compound & space group & system & functional & remark & result & measured \\
\hline
Zn₂AuHf & F-43m & - & rSCAN & - & ΔEf -0.3 eV per atom & - \\
diarsenic triselenide & R-3m & +3.6% (0001) biaxial strain & HSE06+D3 & - & volume 24 Å3/atom & unstrained As2Se3 (P21/c): volume = 25.62 Å³/atom (diffraction) \\
ZnTi₂La & P4/mmm & - & AM05 & doubtful & electronic DOS in a window of about ±0.2 eV centered on the Fermi energy 0.884 states/eV per atom & - \\
InSbTeSSe & Pm & - & SCAN+rVV10 & - & volume 31 Å3/atom & - \\
dimolybdenum nitride & R-3m & under 8 GPa & HISS+SOC & - & calculated Eg 0.0 eV & Mo2N (phase not stated) at ambient pressure: band gap = 0 eV (a metal, no gap) \\
Zn₃MgSTe₃ & R3m & - & r2SCAN & - & lowest q = 0 optical phonon frequency ν_opt (minus sign if imaginary) 59.65 cm^-1; average high-frequency dielectric constant 6.629; long-wavelength refractive index n∞ averaged over polarisation directions 2.575 & - \\
AgIn5Te8 & P-42m & - & M05-2X & - & calculated Eg 3.5 eV & band gap = 1.11 eV (optical) \\
La₄O₄TeS & Cmmm & - & SCAN0 & - & calculated Eg 4.2 eV & - \\
MgCd4S2Se3 & R3m & - & PET-MAD-S 1.6+D3(BJ) (machine-learned potential) & - & ΔEf -0.9 eV per atom & - \\
Bi₆La₃SbAs₂ & C2/m & - & PBEsol & - & lowest q = 0 optical phonon frequency ν_opt (minus sign if imaginary) 25.86 cm^-1 & - \\
Ga₂S₂Te & Cc & - & r2SCAN+SOC & - & volume 26 Å3/atom & - \\
zirconium orthogermanate & C222₁ & - & HSE06 & - & calculated Eg 6.3 eV & - \\
Ba₂Ga₃Si₃In₂ & C2 & - & WC & - & calculated Eg 0.0 eV & - \\
Cu₄NiRh₂ & I4/mmm & - & PBEsol & - & net magnetization 0.1 μB/atom & - \\
CrMoV₂ & F-43m & +1.5% (001) biaxial strain & PBEsol & - & lowest q = 0 optical phonon frequency ν_opt (minus sign if imaginary) 238.9 cm^-1 & - \\
CaBa₂Se₃ & P-3m1 & - & LDA & - & lowest q = 0 optical phonon frequency ν_opt (minus sign if imaginary) 67.46 cm^-1 & - \\